Simulation summary

| formula | symmetry | case | method | remark | result | experiment |
|---|---|---|---|---|---|---|
| rutile ZnF2 | - | - | BLYP | - | formation energy from the elements -2.39 eV atom⁻¹ | formation enthalpy -764 kJ/mol (298 K, thermochemical tables) |
| spinel HgIn2S4 | - | at the r²SCAN equilibrium geometry | r2SCANh | - | calculated band gap 1.48 eV | band gap 2.0 eV (spinel) |
| antifluorite K2Te | - | - | HSEsol | - | a 8.093 Å | a = 8.168 Å (antifluorite) |
| Ni3Sn4 | C2/m, #12 | - | revPBE+D3 | D3 may have made this false | formation energy from the elements -0.28 eV atom⁻¹ | formation enthalpy -177.3 kJ/mol |
| Ba3Bi2TeO9 | P-3c1, #165 | - | RPBE | - | calculated band gap 2.17 eV | - |
| hcp Tm | P63/mmc | - | r²SCAN | - | bulk modulus 46 GPa | bulk modulus 45.1 GPa (polycrystal, 300 K) |
| C15 HfZn2 | - | - | rev-vdW-DF2 | - | cell volume per atom 16.1 Å^3/atom | volume 16.34 Å³/atom (diffraction) |
| YbPO4 | I41/amd | - | vdW-DF3-opt2 | - | spin magnetic moment of Yb 0.81 Bohr magnetons | - |